Calculated properties

* AlBGa2P4 [P3m1], +3% biaxial strain in the (10-10) plane, other dimensions held: r2SCAN strain energy per atom 24.12 meV atom⁻¹, average in-plane stress (tensile positive) 6.609 GPa
* P3W2 [P-6m2]: HSE12s calculated band gap 0.0 eV
* BaLuP2Pd2 [P-3m1]: r2SCAN bulk resistivity × MFP, c direction 1335 10⁻¹⁶ Ω m²
* Ge2Hf2NiPt [R3m], on the lattice of Ti2PtNiGe2: CAM-B3LYP lowest Γ-point phonon frequency excluding acoustic modes (imaginary reported as negative) 102.7 cm-1
* PNO2Cl6 [C2/m]: rVV10 volume per atom 21 Å³ per atom
* SSe3WZr [P3m1]: PBEsol DOS within ~0.2 eV of EF 0.310 states/eV per atom
* AgRbSe [P63/mmc]: PET-MAD-S 1.6 (machine-learned potential) (remark: without LO-TO splitting) top zone-centre optical mode 150 cm-1
* AsGa6N2P3 [P3m1], +1% biaxial strain in the (0001) plane: PBEsol volume per atom 18 Å³ per atom
* AgCaSSe2Y [Cmcm]: PBEsol bulk elastic modulus 58 GPa
* BiF6Tl [R-3]: r2SCAN (remark: doubtful: it relaxed to a cell whose proportions differ from the given one's by over 8%) lowest Γ-point phonon frequency excluding acoustic modes (imaginary reported as negative) 60.57 cm-1, average electronic part of the relative permittivity 2.899, direction-averaged n(0) 1.703
* C2Ge3Pb3 [Pmm2]: HSE06 DOS within ~0.2 eV of EF 0.200 states/eV per atom
* MoSe3TeZr [P3m1], -1% biaxial strain in the (0001) plane: r²SCAN+rVV10 DOS within ~0.2 eV of EF 0.367 states/eV per atom, strain energy per atom 1.630 meV atom⁻¹, average in-plane stress (tensile positive) -1.209 GPa
* AlF6Rh [R-3], +1.5% uniaxial strain along [1-100]: vdW-DF-C09 strain energy per atom 0.553 meV atom⁻¹, axial stress under uniaxial loading (tensile positive) 1.221 GPa
* ZnAlPSe [R3m], +2.4% biaxial strain in the (0001) plane: PBEsol lowest Γ-point phonon frequency excluding acoustic modes (imaginary reported as negative) 77.47 cm-1
* Pd3Pt3Ag2 [P2/m]: LDA (remark: doubtful: it includes the strain energy of another functional's geometry) mixing energy relative to Pt3Ag and Pd3Ag in the R-3m structure -20.28 meV atom⁻¹
* O3Pb2 [P21/c], +3% uniaxial strain along [100], other dimensions held: r2SCAN static k value 27; vs observed: unstrained O3Pb2 (P21/c): static permittivity = 15 (powder, 300 K, dielectric measurement)